Calculated properties

half-Heusler LiAlGe; optB88-vdW; volume per atom: 18.4 Å³ per atom; vs measured: volume = 17.81 Å³/atom (293 K, diffraction)
tetragonal scheelite BVO (I4_1/a, tetragonal); MACE-MPA-0 (machine-learned potential); volume per atom: 13.1 Å³ per atom; vs measured: BiVO4 (Pbcn): volume = 13.51 Å³/atom (diffraction)
Ba3PtO4 (I4/mmm); PET-OMat-S+D3(BJ) (machine-learned potential); volume per atom: 18.4 Å³ per atom
TaNb2SiC4 (P3m1, trigonal); rev-vdW-DF2; volume per atom: 13.2 Å³ per atom
VInSbF6 (P3, trigonal); MACE-MPA-0 (machine-learned potential); volume per atom: 20.3 Å³ per atom
Au2In (I4/mcm, tetragonal); PBEsol; volume per atom: 20.4 Å³ per atom
Ba2Ag2S2Se (C2/m), -1.5% biaxial strain in the (001) plane; N12; volume per atom: 27.4 Å³ per atom
ZrAlC (P4/nmm, tetragonal); r²SCAN; volume per atom: 14.2 Å³ per atom
InAl3P2As2 (P3m1, trigonal); PBEsol; volume per atom: 22.8 Å³ per atom
RbLiWO4 (I-4); PET-OMat-S (machine-learned potential); volume per atom: 19.9 Å³ per atom
RhPdZnAl (P4mm); HSE06; volume per atom: 13.6 Å³ per atom
2H-tantalum disulfide, -3% biaxial strain in the (0001) plane; rev-vdW-DF2; volume per atom: 18.0 Å³ per atom; vs measured: unstrained TaS2 (P63/mmc): volume = 19.18 Å³/atom (diffraction)
HfTi3O8 (C222); r²SCAN; volume per atom: 12.1 Å³ per atom
RuGe2 (Pnnm, orthorhombic); optPBE-vdW; volume per atom: 17.5 Å³ per atom
BiCuSeO (P4/nmm), at 3 GPa; LDA+SOC; volume per atom: 16.0 Å³ per atom
RbP3 (I4/mcm, tetragonal); r²SCAN+D3(BJ); volume per atom: 32.4 Å³ per atom